Crystal & Symmetry & System & Method & Remark & Result & experimental value \\
\hline
L10 TiGa & P4/mmm & neutral Ti_{Ga}, Ga-rich environment, 32 atoms per supercell & PBEsol & - & defect formation energy 2.26 eV & - \\
barium selenide (BaSe2) & C2/c & (010) surface plane, 7.2 Å thick film & HSE06@PBE & - & calculated smallest direct gap 1.665 eV & - \\
Ge7Si3 & R3m & - & PBEsol & - & lattice constant a 3.966 Å; lattice constant c 48.54 Å & - \\
CdSnP2 & R3m & (11-20) surface, 6.2 Å film & PBEsol & - & mean distance to the nearest neighbour 2.479 Å; distance between the film's outermost nuclei 4.820 Å; shortest distance between two atoms 2.417 Å & - \\
ZrSnHf2Si4O16 & Immm & neutral V_{Si} (site 2 of 2), relative to the pure elements, supercell of 24 atoms & MACE-MPA-0 (machine-learned potential) & - & defect formation energy 12.10 eV & - \\
(11-20) ZnSiN2 surface & R-3m & 8.5 Å thick film & SevenNet-0+D3(BJ) (machine-learned potential) & - & surface energy 2.17 J/m² & - \\
rhombohedral WS2 & - & freestanding sheet, 4-layer slab & SCAN & doubtful & electron affinity 3.99 eV & - \\
Cd5HgS3Te3 & P3m1 & - & r2SCAN & - & lattice constant a 4.401 Å; lattice constant c 21.66 Å & - \\
C15b Laves phase MgCu4Sn & - & Bi_{Sn}, 1 out of 4 & LDA & doubtful: it includes the strain energy of another functional's geometry & substitution energy 0.88 eV & - \\
niobium tin sulfide (NbSnS4) & P2/m & freestanding sheet, 1-layer-thick film & PBE & - & calculated band gap 0.00 eV & - \\
Pb4Hf2TiSnO12 & I4mm & - & PBE & - & hole mass (harmonic mean over directions) 0.599 m_e & - \\
hafnium tin selenide (HfSn2Se6) & - & freestanding sheet & PBEsol & - & energy of formation -0.62 eV per atom & - \\
Ti-Cu compound TiCu & P4/mmm & (110) surface plane, 3.7 Å thick film & LDA & - & density of states within about 0.2 eV of the Fermi level 1.536 states/eV per atom & - \\
gallium antimonide (GaSb) & - & (11-20) thin film, around 8 angstroms thick, outermost antimony swapped out for phosphorus & HSE06 & - & ionization potential 5.61 eV & - \\
aluminum nitride (AlN) & - & (10-10) surface plane, 13.5 Å thick film & PBEsol & - & calculated band gap 2.63 eV & bulk AlN (wurtzite, P63mc): band gap = 6.2 eV (300 K, direct) \\
La & - & (0001) thin film, thickness ≈ 9 Å & LDA & - & work function 3.40 eV & - \\
potassium tin telluride (K2SnTe3) & Cmce & (001) surface plane, 8.8 Å thick film & PBE & - & mean distance to the nearest neighbour 3.023 Å; distance between the film's outermost nuclei 7.641 Å; shortest distance between two atoms 2.742 Å & - \\
zinc selenide (ZnSe) & - & (110) surface plane, 12.0 Å thick film & PBE & - & ionization potential 5.70 eV & ionisation energy = 6.82 eV ((110) face) \\
calcium magnesium selenide (Ca3MgSe4) & Pm-3m & - & PBEsol & - & longitudinal speed of sound in a polycrystal 5.077 km/s; transverse speed of sound in a polycrystal 3.002 km/s; elastic Debye temperature 342.1 K & - \\
2H-WSe2 & - & neutral Se_{i}, W-rich environment, 24 atoms per supercell & PBEsol & doubtful: it includes the strain energy of another functional's geometry & defect formation energy 4.62 eV & - \\
(100) orthorhombic Ag2Se surface & - & 9.0 Å thick film & revPBE & doubtful: it includes the strain energy of another functional's geometry & surface energy -0.06 J/m² & - \\
yttrium aluminum oxide (YAlO3) & R32 & neutral Y_{i}, relative to the pure elements, supercell of 40 atoms & r2SCAN+D3(BJ)-ATM & doubtful: it includes the strain energy of another functional's geometry & defect formation energy 3.25 eV & - \\
indium aluminum sulfide (In3AlS6) & R3 & - & PET-OMat-S+D3(BJ) (machine-learned potential) & - & volume 20.7 Å³ per atom & - \\
lanthanum antimonide (La2Sb) & I4/mmm & Ge_{Sb}, doped with 25% germanium and biaxially strained by +1.6% in the (001) plane & r2SCAN+D3(BJ) & - & density of states within about 0.4 eV of the Fermi level 1.058 states/eV per atom & - \\